Compound	Symmetry	Case	Functional	Remark	Result	measured
Cu1 F6 Mn3 O2	P2<sub>1</sub>/c	-	DFT (r2SCAN)	-	max. atomic spin moment m<sub>s</sub> 4.300 Bohr magnetons	-
CaZnFe4O8	R3m	-1.5% uniaxial strain along [1-100]	DFT (PBE)	doubtful: the cells may differ in a second way, such as a distortion that only some of them made, so their differences needn't come from the stated change	mean distance to the closest neighbouring atom 1.961 Å; d<sub>min</sub>(Fe–first shell) 1.908 Å; longest Fe bond length in the first coordination shell 2.275 Å; strain averaged over the two transverse directions 0.625 %	-
As3 Ga3 In2 P2	Imm2	at 2 GPa	DFT (PBEsol)	-	a-axis lattice constant 4.005 Å; cell parameter along the b axis 4.026 Å; c 28.60 Å; density ρ 5.226 g/cm3; mean distance to the closest neighbouring atom 2.426 Å; d<sub>min</sub>(Ga–first shell) 2.373 Å	-
epsilon-iron monosilicide	-	+1.6% uniaxial strain along [111]	SevenNet-0 (machine-learned potential)	-	volume 11.1 A^3/atom	-
Ge1 Si3 Ti2	C222	-	LAK	-	calculated band gap 0.00 eV	-
Al4 Ge3 Si1 Y4	Amm2	+3% biaxial strain in the (001) plane	DFT (r2SCAN)	-	average DOS within approximately ±0.4 eV of the Fermi level 0.289 states/eV per atom	-
B1 In1 P2	P3m1	-	LAK	doubtful: the gap is so narrow that the bands may be crossed or inverted	calculated minimum direct band gap 0.683 eV	-
NiZnSe2	R-3m	-2.4% biaxial strain in the (0001) plane, other dimensions held	PET-OMat-S (machine-learned potential)	-	total energy per atom referenced to zero strain 11.45 meV per atom; average of the two in-plane principal stresses (tension taken as positive) -4.573 GPa	-
Ge3 Pb1	P-6m2	-	RPBE	-	ΔE<sub>f</sub> 0.17 eV/atom	-
TmMn3FeC	P6/mmm	-	DFT (PBE)	-	ΔE<sub>f</sub> -0.06 eV/atom	-
platinum disulfide	P-3m1	-	GFN1-xTB (tight binding)	without LO-TO splitting	highest phonon wavenumber at q = 0 (without LO–TO splitting) 244 1/cm	PtS2 (P-3m1): highest zone-centre phonon = 343 cm⁻¹ (film, Raman)
CuAl2-type Ta<sub>2</sub>Ni	-	-	LDA (VWN)	-	calculated band gap 0.00 eV	band gap = 0 eV (C16, a metal, no gap)